Calculated properties

[r²SCAN] RbNbO3 (space group C2/m): formation energy from the elements = -2.71 eV atom⁻¹
[rev-vdW-DF2] MoTe4Br (space group P-1): formation energy from the elements = -0.23 eV atom⁻¹
[r²SCAN] Bi2Ti2SnAs2O12 (space group R3): formation energy from the elements = -1.96 eV atom⁻¹
[rev-vdW-DF2] SnCl2F2 (space group P2/c): formation energy from the elements = -1.77 eV atom⁻¹
[GGA-PBEsol] LiNbO3-type LiOsO3: formation energy from the elements = -1.42 eV atom⁻¹
[r²SCAN] BaBi2Sb2O9 (space group I4/mmm): formation energy from the elements = -1.70 eV atom⁻¹
[r2SCAN+rVV10] YNiCu4 (space group P-6m2): formation energy from the elements = -0.22 eV atom⁻¹
[r²SCAN] Th4Si3 (space group I-43d): formation energy from the elements = -0.65 eV atom⁻¹
[HSE] Li4ZnP2 (space group R3m): formation energy from the elements = -0.70 eV atom⁻¹
[r²SCAN] ThBeAl (space group P-6m2): formation energy from the elements = -0.23 eV atom⁻¹
[r²SCAN] BaNi2H6 (space group P6/mmm): formation energy from the elements = -0.33 eV atom⁻¹
[GGA-PBE] Fe2BeSi (space group Fm-3m): formation energy from the elements = -0.39 eV atom⁻¹
[r²SCAN] NaSc4P4 (space group P4/nmm): formation energy from the elements = -1.48 eV atom⁻¹
[r2SCAN+rVV10] SrPt2Ge2 (space group P4/nmm): formation energy from the elements = -0.84 eV atom⁻¹
[r2SCAN+rVV10] Sn4Sb4Te3 (space group R-3m), no spin: formation energy from the elements = -0.10 eV atom⁻¹
[r²SCAN] Sm2ZnGe2 (space group P4/mbm): formation energy from the elements = -0.79 eV atom⁻¹
[r2SCAN+rVV10] ThTe5 (space group P4/nmm): formation energy from the elements = -0.65 eV atom⁻¹
[r²SCAN] Na3AlF6 (space group R-3), no spin: formation energy from the elements = -3.39 eV atom⁻¹ [expt.: Na3AlF6 (P21/c): formation enthalpy -3.433 eV/atom (298 K, Kubaschewski's thermochemical tables)]
[r2SCAN+rVV10] K3VO4 (space group P213): formation energy from the elements = -2.39 eV atom⁻¹
[r²SCAN] Mg3Ga (space group I4/mmm): formation energy from the elements = -0.08 eV atom⁻¹
[r²SCAN] BaRhH3 (space group Pm-3m): formation energy from the elements = -0.52 eV atom⁻¹
[r²SCAN] LiMg2In (space group F-43m): formation energy from the elements = -0.18 eV atom⁻¹
[r²SCAN] Hf3Zr4Zn (space group P-6m2): formation energy from the elements = 0.02 eV atom⁻¹
[GGA-PBEsol] Mg2PdSi2 (space group I41/amd): formation energy from the elements = -0.32 eV atom⁻¹
[r2SCAN+rVV10] As2Se3 (space group P-3m1): formation energy from the elements = -0.10 eV atom⁻¹ [expt.: As2Se3 (phase not stated): formation enthalpy -24.5 kcal/mol, or -0.212 eV/atom (298 K)]
[r2SCAN+rVV10] TlAu(SO4)2 (space group C2/m): formation energy from the elements = -1.15 eV atom⁻¹
[r2SCAN+rVV10] LiAcSb2Se (space group Cm): formation energy from the elements = -1.24 eV atom⁻¹
[r²SCAN] Ca2AcPd (space group Pnma): formation energy from the elements = -0.41 eV atom⁻¹
[r2SCAN+U] Rb2NiF5 (space group P4/mmm): formation energy from the elements = -2.57 eV atom⁻¹
[optB86b-vdW] Ag2Sr3O4Cl2 (space group I4/mmm): formation energy from the elements = -1.98 eV atom⁻¹
[r²SCAN] PbBr2 (space group P-3): formation energy from the elements = -1.05 eV atom⁻¹ [expt.: PbBr2 (PbCl2 type, Pnma): formation enthalpy -66.2 kcal/mol (298 K)]
[rev-vdW-DF2] HgPSe2S (space group P-1): formation energy from the elements = -0.13 eV atom⁻¹